Within DFT (LDA), a (001)-oriented Ru2GeSi surface (P21) (4.8 Å film) is found to have a theoretical band gap of 0.00 eV. Experiment gives bulk RuSi0.5Ge0.5 (alloy, P213) a band gap of 0.2 eV (electrical transport).

Within DFT-PBE, a sheet of PdTa2S6 is found to have an energy of formation of -0.86 eV/atom.

VSe2 (P-3m1) was studied in DFT-PBEsol, where its density of states within about 0.2 eV of the Fermi level equals 0.790 states/eV per atom, its mean Fermi velocity equals 3.108 10⁵ m/s and its largest spin moment on one atom equals 0.000 μB.

a (110)-oriented LaTaN2F2 surface (Cmc21) (3.7 Å film) was studied in DFT-PBE, where its ionization energy equals 5.48 eV.

Within DFT-PBEsol, MgSiN2 (P3m1) is found to have a volume of 10.9 Å³/atom.

Within DFT-PBE, AgAl (P-3m1) (remark: doubtful) is found to have a density of states within about 0.2 eV of the Fermi level of 0.320 states/eV per atom and a mean Fermi velocity of 7.095 10⁵ m/s.

A neutral vacant Ba site (VBa) in BaPt2S3 (P41212) (24-atom cell, from the pure elements) was studied in SevenNet-l3i5+D3(BJ) (machine-learned potential), where its defect formation energy equals 5.70 eV.

Ti2InN3 (P-3m1) was studied in MACE-MPA-0 (machine-learned potential), where its energy of formation equals -0.97 eV/atom.